{"compound": "Sn4CaO9", "space_group": "C2, #5", "method": "LAK", "calculated band gap [eV]": 2.64}
{"compound": "CaSr5O6", "space_group": "C2/m, #12", "system": "(010) slab, 5.4 Å thick", "method": "PBEsol", "calculated band gap [eV]": 1.11}
{"compound": "WTa2", "space_group": "P-3m1, #164", "system": "(0001) slab, 8.5 Å thick", "method": "HISS", "calculated band gap [eV]": 0.00}
{"compound": "UB12", "space_group": "Fm-3m", "method": "r²SCAN", "calculated band gap [eV]": 0.00, "observed": "band gap 0 eV (a metal, no gap)"}
{"compound": "Ba2CN2I2", "space_group": "C2/m, #12", "system": "(010) slab, 9.5 Å thick", "method": "PBEsol", "calculated band gap [eV]": 3.07}
{"compound": "Li3ClI2", "space_group": "Imm2", "system": "(100) surface, 4.3 Å film", "method": "HSE12s", "calculated band gap [eV]": 5.84}
{"compound": "SiGe", "space_group": "Cm", "system": "(010) surface, 7.9 Å film, hydrogen-capped", "method": "HSE06@PBE", "calculated band gap [eV]": 1.82, "observed": "Si0.5Ge0.5 (alloy, amorphous): optical gap 1.45 eV (film, hydrogenated a-Si,Ge:H, about 50 at.% Ge, glow discharge, Tauc plot)"}
{"compound": "MnKCsCl4Br2", "space_group": "I-4m2, #119", "method": "HSE06", "calculated band gap [eV]": 1.39}
{"compound": "BiLuO3", "space_group": "Pnma, #62", "system": "(100) slab, 9.1 Å thick", "method": "PBEsol", "calculated band gap [eV]": 2.16}
{"compound": "ScRbO2", "system": "(110)-oriented film, roughly 10 angstroms thick, using the ordered phase's crystallographic axes, outermost rubidium atoms replaced by cesium", "method": "HSE06", "calculated band gap [eV]": 3.77}
{"compound": "Hf2ScN3", "space_group": "P-3m1, #164", "system": "(10-10) slab, 11.0 Å thick", "method": "HSE06", "calculated band gap [eV]": 0.00}
{"compound": "GaBiTe2", "space_group": "R-3m", "system": "(10-10) surface, 7.6 Å film", "method": "MS2", "calculated band gap [eV]": 0.49}
{"compound": "Ba2Pd6AlSb", "space_group": "R-3m", "method": "PBEsol", "calculated band gap [eV]": 0.00}
{"compound": "PbAt2", "space_group": "P6_3mc, #186", "system": "two-dimensional crystal, number of layers: 1", "method": "SCAN", "calculated band gap [eV]": 2.27}
{"compound": "SrAg2GeS4", "space_group": "I222", "system": "(001) surface, 11.4 Å film", "method": "HISS+SOC", "calculated band gap [eV]": 2.56, "observed": "bulk SrAg2GeS4 (tetragonal): band gap 1.73 eV"}
{"compound": "In3Ru", "system": "(100)-oriented film, around 10 angstroms thick, outermost indium swapped out for gallium", "method": "HSE06", "calculated band gap [eV]": 0.00}
{"compound": "LaRu2NiGa4", "space_group": "R-3m", "system": "(10-10) surface, 4.8 Å film", "method": "HSE06", "calculated band gap [eV]": 0.00}
{"compound": "ZnBeS2", "space_group": "Pmc2_1, #26", "system": "(010) slab, 18.8 Å thick", "method": "r²SCAN", "calculated band gap [eV]": 3.63}
{"compound": "ordered In0.5Al0.5P0.5Sb0.5", "space_group": "P3m1, #156", "method": "vdW-DF2", "remark": "doubtful: the gap is so narrow that the bands may be crossed or inverted", "calculated band gap [eV]": 0.09}
{"compound": "Ni3Sb2As2", "space_group": "P2_1/c, #14", "system": "(010) slab, 6.4 Å thick", "method": "HISS", "calculated band gap [eV]": 0.00}
{"compound": "Al3IrNb2", "system": "(10-10)-oriented film, roughly 9 angstroms thick, using the ordered phase's crystallographic axes, outermost aluminum atoms replaced by copper", "method": "r²SCAN", "calculated band gap [eV]": 0.00}
{"compound": "Y2RhPd", "space_group": "Fm-3m", "system": "(110) surface, 4.8 Å film", "method": "HSE06", "calculated band gap [eV]": 0.00}
{"compound": "CdZnS2", "space_group": "P-4m2", "system": "(100) surface, 17.7 Å film", "method": "HSE06", "calculated band gap [eV]": 2.68}
{"compound": "Al3CuNi2Y3", "system": "(10-10)-oriented film, with a thickness of about 12 Å, orientation given in the ordered crystal's own axes", "method": "mBEEF", "calculated band gap [eV]": 0.00}
{"compound": "Zr4HfC4N", "space_group": "I4/mmm, #139", "method": "HSE06", "calculated band gap [eV]": 0.00}
{"compound": "Pt2YSrP2", "space_group": "P-3m1, #164", "system": "(11-20) slab, 8.2 Å thick", "method": "HSE06", "calculated band gap [eV]": 0.00}
{"compound": "Hg3Zn2Te5", "space_group": "R3m", "system": "(11-20) surface, 4.5 Å film", "method": "HSE06", "calculated band gap [eV]": 2.35}
{"compound": "Ni3Fe2Mn", "space_group": "Amm2, #38", "method": "r²SCAN", "calculated band gap [eV]": 0.00}
{"compound": "MoSc2O6", "space_group": "I-42m, #121", "method": "MGGAC", "calculated band gap [eV]": 3.75}
{"compound": "FeRu2Nb", "space_group": "P4/mmm, #123", "system": "(110) slab, 8.8 Å thick", "method": "PBEsol", "calculated band gap [eV]": 0.00}
{"compound": "Be2MgTe3", "space_group": "Cc, #9", "system": "(010) slab, 6.3 Å thick", "method": "HSE06", "calculated band gap [eV]": 2.44}
{"compound": "CoRuTa", "space_group": "P6_3/mmc, #194", "method": "r²SCAN", "calculated band gap [eV]": 0.00}